rSCAN gives substitutional Ge on the Si site (4-fold site) in rhombohedral CoNiSi4 (No. 166) (25% Ge-doped) a density of states within about 0.4 eV of the Fermi level of 0.196 states/eV per atom. PET-OMAD-S (machine-learned potential) predicts that rhombohedral InGaS3 (No. 161) has a bulk modulus of 79 GPa. PBEsol gives B1 CaSe a volume of 25.4 Å³/atom. r²SCAN predicts that a (001) slab of HfO2 (~8 Å thick, outermost O replaced by Se) has an ionization energy of 6.10 eV. PBE0 gives trigonal CeOS (No. 156) a calculated widest gap near the Fermi level of 1.505 eV and a calculated gap between filled and empty levels of 1.505 eV. PET-OMat-S (machine-learned potential) predicts that zinc-blende HgS has a bulk modulus of 47 GPa. Experimentally, HgS (P3221) has a bulk modulus of 19.4 GPa (powder, high-pressure X-ray diffraction to 20 GPa). PBEsol predicts that monoclinic Fe3NiAu4 (No. 10) has a net magnetic moment of 1.12 μB/atom. r²SCAN gives orthorhombic Hg2PbSnS4 (No. 65) a calculated band gap of 0.00 eV. r²SCAN predicts that cubic Y3ScPt4Bi4 (No. 215) has a formation energy of -1.14 eV/atom. PBEsol predicts that substitutional W on the vanadium site (5-fold site) in trigonal AlVC2 (No. 156) (ε_biaxial = +2%, strain plane (0001) in the ordered-cell basis, doping level 1/8) has a density of states within about 0.4 eV of the Fermi level of 0.356 states/eV per atom. r²SCAN predicts that tetragonal Th4O4SeS3 (No. 107) has a hole mass (harmonic mean over directions) of 0.427 m_e, a highest zone-centre vibration of the computed cell of 509.6 cm⁻¹ and an energy of mixing from ThOSe and ThOS in the P4/nmm structure of 7.917 meV/atom. WC predicts that Ta substituting for Hf (site 1 of 2) in Hf2Si3C5 (Cm) (1 in 6) (remark: doubtful: the moment doesn't fit the electron count, so bands are partly filled on this k-mesh) has a net spin moment of the cell of 0.750 μB and a largest spin moment on one atom of 0.116 μB. PBEsol predicts that trigonal IrCoNiSi6 (11-20) (No. 156) (film thickness 3.9 Å) has a surface energy of 1.63 J/m2. LDA predicts that a two-dimensional (2D) nanosheet of monoclinic Sb4S3Te3 (No. 8) (1L) (remark: doubtful: it includes the strain energy of another functional's geometry) has a formation energy of -0.13 eV/atom. LDA predicts that monoclinic In3Al3SbP5 (No. 8) has a density of 4.106 g/cm³, a mean distance to the nearest neighbour of 2.416 Å, a lattice constant a of 7.037 Å, a lattice constant b of 12.20 Å, a lattice constant c of 7.015 Å and a β of the conventional cell of 109.4 °. HSE06@PBE gives trigonal BaNa2S2 (No. 164) a calculated widest gap near the Fermi level of 4.015 eV and a calculated gap between filled and empty levels of 4.015 eV. PET-OMat-S (machine-learned potential) predicts that substitutional Cl on the S site in a sheet of MoS2 (1 out of 24) has a substitution energy of 0.32 eV. PBE predicts that tetragonal Al2GaBAs4 (No. 111) has a Vickers hardness (empirical estimate) of 7.338 GPa, a longitudinal speed of sound in a polycrystal of 5.743 km/s, a transverse speed of sound in a polycrystal of 3.391 km/s and an elastic Debye temperature of 403.4 K. LDA gives a neutral H interstitial in 2H-MoTe2 (P63/mmc) (24-atom cell, Te-rich) (remark: doubtful: it includes the strain energy of another functional's geometry) a formation energy of 0.29 eV. PBEsol gives RhTe (P63/mmc) a lattice constant a of 4.012 Å and a lattice constant c of 5.606 Å. In the lab, it shows a = 3.99, c = 5.66 Å (diffraction). PBE predicts that In substituting for Hg in Cd2HgS3 (P3m1) (1 in 4) has a lattice constant a of 4.221 Å, a lattice constant c of 10.32 Å, a mean distance from the doped site to its 4 nearest neighbours of 2.537 Å and a change in volume per atom of 1.050 %. PBEsol gives Ba4TeSe3 (Pm-3m) a formation energy of -1.95 eV/atom. PBEsol gives 4H-ZnSe (10-10) (film thickness 3.5 Å) an electron affinity of 3.65 eV. In the lab, ZnSe (cubic, F-43m) shows an electron affinity of 4.09 eV. rev-vdW-DF2 gives Hf substituting for La in CaCu5-type LaCu5 (P6/mmm) (25% Hf) a density of states within about 0.4 eV of the Fermi level of 0.595 states/eV per atom. PBEsol gives the (001) surface of galena (PbS) (Fm-3m) (9.0 Å film) a surface energy of 0.33 J/m2. revPBE+D3(BJ) predicts that a two-dimensional (2D) nanosheet of rhombohedral InSbSeTe2 (No. 160) (1L) (remark: doubtful: it includes the strain energy of another functional's geometry) has a formation energy of -0.09 eV/atom. AM05 predicts that substitutional In on the Pt site in C15 CaPt2 (No. 227) (1 out of 16) (remark: doubtful: it includes the strain energy of another functional's geometry) has a substitution energy of 0.40 eV. PBEsol predicts that the (100) surface of SrNi2Ge2 (I4/mmm) (12.4 Å film) has a mean distance to the nearest neighbour of 2.483 Å, a distance between the film's outermost nuclei of 10.62 Å and a shortest distance between two atoms of 2.277 Å. HSE06@PBE predicts that orthorhombic MgSiN2 (0 1 0) (No. 33) (film thickness 13.0 Å) has a calculated band gap of 4.24 eV. Experiment gives bulk MgSiN2 (wurtzite-type superstructure, orthorhombic, Pna21) a band gap of 5.6 eV (powder, X-ray absorption and emission spectroscopy). PET-OMat-S (machine-learned potential) predicts that MnP-type MoAs (0 0 1) (film thickness 12.8 Å) has a surface energy of 1.72 J/m2. BLYP gives a neutral W-on-Mo antisite in WMoB (P3m1) (27-atom cell) a density of states within about 0.4 eV of the Fermi level of 0.405 states/eV per atom. PBE predicts that substitutional Cs on the Rb site in orthorhombic RbCdScN2 (No. 25) (1 out of 6) has a substitution energy of 0.03 eV.